Calculated properties

hybrid DFT (HSE06) run on Cd3HgTe4 (space group Fmm2) finished: lattice constant a = 9.279 Å, lattice constant b = 9.278 Å, lattice constant c = 13.14 Å, density = 6.155 g/cm³, mean distance to the nearest neighbour = 2.842 Å, shortest distance from Cd to its first shell of neighbours = 2.841 Å
DFT (r2SCAN) run on hexagonal ordered InSb0.5As0.5 (space group P-6m2, hexagonal), at a pressure of 1 GPa finished: lattice constant a = 4.075 Å, lattice constant c = 21.27 Å, density = 6.943 g/cm³, mean distance to the nearest neighbour = 2.904 Å, shortest distance from As to its first shell of neighbours = 2.820 Å, longest distance from As to its first shell of neighbours = 2.917 Å
rVV10 run on triclinic C24H10F24N10Rh2 (space group P-1, triclinic) finished: lattice constant a = 9.254 Å, lattice constant b = 9.311 Å, lattice constant c = 10.61 Å, density = 2.168 g/cm³, mean distance to the nearest neighbour = 1.309 Å, shortest distance from N to its first shell of neighbours = 1.157 Å [experiment: a = 9.359, b = 9.434, c = 10.913 Å (100 K, X-ray diffraction, on the paper's own axes)]
r2SCAN+rVV10 run on Ge2TeSe6 (space group C2/m) finished: lattice constant a = 16.20 Å, lattice constant b = 3.706 Å, lattice constant c = 7.633 Å, density = 5.590 g/cm³, mean distance to the nearest neighbour = 2.591 Å, β of the conventional cell = 104.4 °
DFT (r2SCAN) run on monoclinic CoPdNi2Si4 (space group Pm, monoclinic), (001) biaxial strain, ε = +1.5% finished: lattice constant a = 5.371 Å, lattice constant b = 3.308 Å, lattice constant c = 5.727 Å, density = 6.448 g/cm³, mean distance to the nearest neighbour = 2.295 Å, shortest distance from Si to its first shell of neighbours = 2.238 Å
hybrid DFT (HSE06) run on gahnite (zinc aluminate) finished: lattice constant a = 8.089 Å, density = 4.601 g/cm³, mean distance to the nearest neighbour = 1.919 Å, shortest distance from Al to its first shell of neighbours = 1.913 Å, longest distance from Al to its first shell of neighbours = 1.913 Å [experiment: a = 8.086 Å (spinel, X-ray diffraction), density = 4602 kg/m³ (gahnite, 293 K)]
DFT-PBEsol run on Fe3Co2Ni5 (space group P3m1) finished: lattice constant a = 2.459 Å, lattice constant c = 20.17 Å, density = 9.101 g/cm³, mean distance to the nearest neighbour = 2.451 Å
r2SCAN+D3(BJ) run on HfTe (space group P4/nmm), +2.4% biaxial strain in the (001) plane finished: lattice constant a = 3.792 Å, lattice constant c = 6.977 Å, density = 10.13 g/cm³, mean distance to the nearest neighbour = 2.956 Å, shortest distance from Hf to its first shell of neighbours = 2.956 Å, longest distance from Hf to its first shell of neighbours = 3.203 Å
DFT-PBEsol run on trigonal In3Ga3P2As4 (space group P3m1, trigonal) finished: lattice constant a = 4.092 Å, lattice constant c = 20.27 Å, density = 5.170 g/cm³, mean distance to the nearest neighbour = 2.475 Å
hybrid DFT (HSE06) run on rhombohedral PbHfS3 (space group R3c, rhombohedral), (0001) biaxial strain, ε = -0.8% finished: lattice constant a = 6.863 Å, lattice constant c = 17.36 Å, density = 6.779 g/cm³, mean distance to the nearest neighbour = 2.574 Å, shortest distance from Pb to its first shell of neighbours = 2.946 Å, longest distance from Pb to its first shell of neighbours = 2.947 Å [experiment: unstrained PbHfS3 (orthorhombic, Pnma): density = 6.84 g/cm³ (X-ray density)]
DFT (r2SCAN) run on Au3AgSn3 (space group Cm), +1% biaxial strain in the (100) plane finished: lattice constant a = 13.13 Å, lattice constant b = 4.409 Å, lattice constant c = 5.652 Å, density = 11.20 g/cm³, mean distance to the nearest neighbour = 2.788 Å, shortest distance from Sn to its first shell of neighbours = 2.724 Å
DFT (r2SCAN) run on rhombohedral HfTaV2O6 (space group R3, rhombohedral), at a pressure of 15 GPa finished: lattice constant a = 5.030 Å, lattice constant c = 14.50 Å, density = 8.738 g/cm³, mean distance to the nearest neighbour = 2.010 Å, shortest distance from V to its first shell of neighbours = 2.019 Å, longest distance from V to its first shell of neighbours = 2.091 Å